CuRhTi(110) (space group I4mm), film thickness 6.7 Å
functional: HSE06
DOS within ~0.2 eV of E_F: 0.491 states/eV per atom

PtCaH4(100) (space group Immm), film thickness 5.8 Å
functional: HSE06
valence band maximum below the vacuum level: 5.6 eV

CaBaAsF (space group P4/nmm)
functional: r²SCAN
volume: 27 A^3/atom

ordered Cd0.25Hg0.375Zn0.375S (space group P-4), bismuth replacing zinc (Bi_Zn) (site 1 of 2), 1 of 6 replaced
functional: r2SCAN+D3(BJ)-ATM
ΔE_sub: 2.9 eV

H3OBr (space group R3m), 2D slab, 2-layer
functional: r2SCAN+D3(BJ)
calculated smallest direct gap: 5.410 eV

ordered HfSnS2.5Te1.5 (space group Cm), neutral tin interstitial (Sn_i), calculated in a cell of 36 atoms
functional: HSE12s
DOS within ~0.4 eV of E_F: 0.178 states/eV per atom

NiPtHf2Si2 (space group R3m)
functional: PET-OMat-S+D3(BJ) (machine-learned potential)
G_VRH: 85.08 GPa
Young's modulus E in the Hill approximation: 219.8 GPa
single-crystal elastic constant C11: 287.1 GPa
single-crystal elastic constant C12: 126.8 GPa
single-crystal elastic constant C13: 113.5 GPa
single-crystal elastic constant C33: 299.9 GPa

MgBeZn2Te4 (space group P3m1), (11-20) surface, 4.2 Å film
functional: HSE06
valence band maximum below the vacuum level: 6.3 eV

Mo2Ti(110) (space group I4/mmm), film thickness 6.6 Å
functional: r²SCAN
DOS within ~0.2 eV of E_F: 1.117 states/eV per atom

Nb4Ta2Si5 (space group C2/c), hafnium replacing tantalum (Hf_Ta), 1 of 8 replaced
functional: HSE06
DOS within ~0.4 eV of E_F: 0.387 states/eV per atom

Sc2NiGa, (110) film, about 9 Å thick (on the ordered crystal's own axes), with Pd for the outermost Ni
functional: v2-sregTM
work function φ: 3.9 eV

Al3Cu2RhScZr2 (space group Amm2)
functional: PBEsol
volume: 17 A^3/atom

La5In2As (space group I4/mcm)
functional: optPBE-vdW
DOS within ~0.4 eV of E_F: 1.033 states/eV per atom

YNiGa2 (space group Cmcm)
functional: r²SCAN
volume: 17 A^3/atom
observed: volume = 17.18 Å³/atom (diffraction)

antifluorite Mg2Si, neutral silicon vacancy (V_Si), calculated in a cell of 48 atoms
functional: HSE06
remark: doubtful: a hybrid seldom loses a moment, so this one has probably kept a false state from its start
calculated largest energy gap near the Fermi level: 0.706 eV
calculated occupied-unoccupied gap: 0.000 eV
net spin magnetisation per cell: 0.000 μ_B
highest spin moment of any atom: 0.000 μ_B
observed: undoped Mg2Si (cubic, Fm-3m): band gap = 0.77 eV

AlIr4 (space group I4/m)
functional: PBEsol
bulk elastic modulus: 318 GPa